At the GGA-PBEsol level, YBiAl<sub>2</sub>O<sub>6</sub> in R32 shows a calculated electronic band gap of 2.6 eV.
At the DFT-LDA level, In<sub>3</sub>GaAl<sub>2</sub>Sb<sub>6</sub> in Cm shows a formation energy per atom of -0.1 eV per atom.
According to EAM (force field), Fe<sub>2</sub>CoPt<sub>5</sub> in P4/mmm (remark: without LO-TO splitting) has a highest optical phonon frequency at Γ of 227 1/cm.
According to GGA-PBE, Hf<sub>2</sub>GeSi<sub>3</sub> in C2 (constrained to the Ti<sub>2</sub>GeSi<sub>3</sub> lattice) has a calculated electronic band gap of 0.0 eV.
At the LAK level, PbCdZrTe4 in R3m shows an average DOS within approximately ±0.2 eV of the Fermi level of 0.319 states/eV per atom.
At the GGA-PBEsol level, BST50 (BaSrTi<sub>2</sub>O<sub>6</sub>) in Fm-3m (uniaxial strain ε = +1.5% along [111]) shows a strain energy of 2.444 meV atom⁻¹ and an applied uniaxial stress (σ > 0 for tension) of 4.344 GPa.
At the MACE-MPA-0 (machine-learned potential) level, Al<sub>3</sub>P<sub>2</sub>Sb in P3m1 shows a mean atomic volume of 23 Å^3/atom.
At the r2SCAN+rVV10 level, ScAsSe<sub>2</sub>Te in R3m shows a m<sub>e</sub>* of 1.01 m_e.
According to DFT-LDA, silicon (Si) in I4/mmm (starting from the I4/mmm structure) has a mean atomic volume of 14 Å^3/atom. As measured, Si (Fd-3m) has a volume of 20.02 Å³/atom (diffraction).
At the vdW-DF-C09 level, AlBN<sub>2</sub> in P-6m2 (remark: doubtful: it relaxed to a cell whose proportions differ from the given one's by over 8%) shows a calculated smallest direct gap of 3.041 eV.
According to GGA-PBEsol, HfTaCSi in R3m (remark: doubtful: it includes the strain energy of another functional's geometry) has a formation energy per atom of -0.6 eV per atom.
According to r2SCAN meta-GGA, a sheet of platinum diselenide (PtSe<sub>2</sub>) (ε<sub>yy</sub> = +1%, other strain components zero, y in-plane and ⊥ shortest lattice vector) has a lowest zone-centre optic mode frequency (negative when imaginary) of 176.6 1/cm.
According to PET-OMat-S (machine-learned potential), SrTiNi<sub>2</sub>As<sub>2</sub> in R3m has an elastic constant C<sub>44</sub> of 34.34 GPa, a Hill-averaged Poisson ratio of 0.283, a v<sub>L</sub> (polycrystal) of 4.816 km s⁻¹, a v<sub>t</sub> (polycrystal) of 2.648 km s⁻¹ and a θ<sub>D</sub> from elastic constants of 330.6 K.
According to GGA-PBE, gallium selenide (GaSe) in P6<sub>3</sub>/mmc ((11-20) plane strained biaxially by +3%) has a (11-20) out-of-plane strain of -1.731 %.
At the GGA-PBEsol level, Ru<sub>2</sub>PdNiSi<sub>4</sub> in Pm shows a volumetric mass density of 7.521 g cm⁻³, a mean nearest-neighbour distance of 2.375 angstrom, a unit-cell edge length a of 5.592 angstrom, a b lattice parameter of 3.046 angstrom, a lattice parameter c of 6.216 angstrom and an angle between the a and c axes of the conventional cell of 90.51 degrees.
According to GGA-PBE, Cd<sub>3</sub>Zn in Pm-3m (remark: doubtful) has a ⟨v<sub>F</sub>⟩ of 13.26 10⁵ m/s.